r2SCAN+D4 gives Nb₂Se (space group P4/nmm, No. 129) (no spin) an average volume per atom of 19.2 A^3/atom. In experiments on Nb2Se (C2/m), the volume is 18.51 Å³/atom (diffraction).